Compound; Symmetry; System; Functional; Remark; Calculated band-gap energy [eV]; experiment
hexagonal palladium monotelluride; -; +1.5% biaxial strain in the (0001) plane; RPBE; -; 0.00; unstrained PdTe (P63/mmc): band gap = 0 eV (a metal, no gap)
ordered Zn0.5Hg0.5Se; #156; on the lattice of CdHgSe2; PW91; -; 0.00; -
wurtzite aluminium nitride; #186; +3% uniaxial strain along [1-100], other dimensions held; HSE06@PBE; -; 5.16; unstrained AlN (2H, P63mc): band gap = 6.2 eV (300 K)
w-BN; P63mc; -; HSE06@PBE; -; 6.59; BN (hexagonal, P63/mmc): band gap = 6.4 eV (approximate)
rock-salt LiCl; Fm-3m; -; HSE03; -; 7.69; band gap = 9.5 eV (rock-salt, approximate)
antifluorite dimagnesium silicide; -; -; RPBE; -; 0.27; band gap = 0.77 eV (cubic)
ordered BeSe0.5S0.5; #115; 1 + 1 superlattice; r²SCAN; -; 2.91; -
SrC2; I4/mmm; on the lattice of CaC2; GW (G₀W₀@PBE); -; 2.72; -
CuAu-I Ga0.5Al0.5As; -; +2.4% biaxial strain in the (110) plane; HSE06; -; 1.57; -
α-germanium monotelluride; -; +1.5% biaxial strain in the (0001) plane; PBE0@PBE; -; 1.38; unstrained GeTe (R3m): optical gap = 0.8 eV (crystalline, approximate absorption edge, probably Burstein-shifted above the true gap)
WPtGe2; Fm-3m; -; PBEsol; -; 0.00; -
AlB2N2P; #156; -3% biaxial strain in the (0001) plane, other dimensions held; HSEsol; doubtful: the gap is so narrow that the bands may be crossed or inverted; 0.12; -
ZnSr2N2; #139; on the lattice of Ca2ZnN2; PBE; -; 0.64; -
rock-salt strontium monotelluride; -; at 1 GPa; HSE06; -; 2.30; SrTe (Fm-3m) at ambient pressure: smallest direct gap = 3.6 eV (optical spectroscopy)
wurtzite beryllium sulphide; -; -; LDA (VWN); -; 3.40; BeS (F-43m): band gap = 5.5 eV
vacancy-ordered double perovskite Cs2SnCl6; Fm-3m; at 3 GPa; GLLB-SC; -; 4.52; Cs2SnCl6 (Fm-3m) at ambient pressure: optical gap = 4.53 eV (powder, diffuse reflectance)
ZnCdSSe; #156; on the lattice of HgZnSSe; PBEsol; -; 0.53; Cd0.5Zn0.5S0.5Se0.5 (wurtzite, P63mc): band gap = 2.43 eV (film, 300 K, optical transmission)
Ca2PI; #166; -; TASK; -; 2.59; -
stishovite (SiO2); P42/mnm; -; PBE0@PBE; -; 8.26; optical gap = 8.75 eV (single crystal, 290 K, optical absorption threshold)
HfSiC2; P3m1; +1.6% biaxial strain in the (0001) plane, other dimensions held; HSE06@PBE; -; 2.13; -
wurtzite gallium(III) nitride; #186; -; PBEsol; -; 1.90; band gap = 3.4 eV (hexagonal)
W7Ti; #229; -; r²SCAN; -; 0.00; -
Be2CaSb2; #164; -; HSE06@PBE; -; 0.80; -
3C-carborundum; #216; -1.2% biaxial strain in the (001) plane; HSE06@PBE; -; 2.14; unstrained SiC (β (cubic, diamond-type), F-43m): band gap = 2.2 eV